First-principles data

When Pt2Si (I4/mmm) at ambient pressure is measured, the volume is 15.49 Å³/atom (diffraction). With PBE, we obtain for Pt2Si [P63/mmc] (3 GPa) a volume of 14.9 Å³/atom.
With PBE, we obtain for Pb2ZrTiO6 [I4mm] an energy of formation of -2.41 eV/atom.
As measured, Mo (Im-3m) has a = 3.147 Å (powder, 298 K, X-ray diffraction) and a density of 10.28 g/cm³. With PBEsol, we obtain for body-centered cubic Mo a lattice constant a of 3.131 Å, a density of 10.39 g/cm³, a mean distance to the nearest neighbour of 2.711 Å, a shortest distance from Mo to its first shell of neighbours of 2.711 Å and a longest distance from Mo to its first shell of neighbours of 2.711 Å.
With PBE, we obtain for ZrTi2N3 [P-3m1] (uniaxial [0001] strain of -1.5%) a volume of 10.4 Å³/atom.